Simulation summary

Cd3MgS3Se (R3m); PBEsol+U; average electron effective mass 0.14 m_e
O3-NaCoO2 (R-3m), at 5 GPa; SCAN; average electron effective mass 1.21 m_e
SnAl2MgO6 (R32, rhombohedral), at 12 GPa; LDA; average electron effective mass 0.36 m_e
AlBN2 (P-4m2, tetragonal), +2% biaxial strain in the (100) plane, other dimensions held; r2SCAN; average electron effective mass 0.40 m_e
Li3Na3Cl4I2 (P2/m, monoclinic); PBEsol; average electron effective mass 0.40 m_e
ordered Ga0.5Al0.5P (R3m, rhombohedral), at 1.5 GPa; revPBE+D3(BJ) (remark: doubtful: the k-points may have missed a band edge, or a crossing of bands); average electron effective mass 0.39 m_e
Ti2PbSrO6 (Pmm2, orthorhombic), +1.5% shear strain between [001] and [100]; LDA (remark: doubtful); average electron effective mass 0.68 m_e
LiBiO3 (R-3c); PBEsol+D3; average electron effective mass 0.43 m_e
K2PtBr4 (potassium tetrabromoplatinate) (P4/mmm, tetragonal); PBEsol; average electron effective mass 0.68 m_e
GaN (gallium(III) nitride), -2% biaxial strain in the (0001) plane; r2SCAN; average electron effective mass 0.19 m_e [measured: unstrained GaN (wurtzite, P63mc): electron mass = 0.2 m_e]
Bi2S3 (bismuth(III) sulfide) (Pnma, orthorhombic), on the lattice of Bi2Se3; PBE; average electron effective mass 0.37 m_e
ordered AlP0.5As0.25Sb0.25 (Cm, monoclinic), -3% uniaxial strain along [010]; PBE; average electron effective mass 0.34 m_e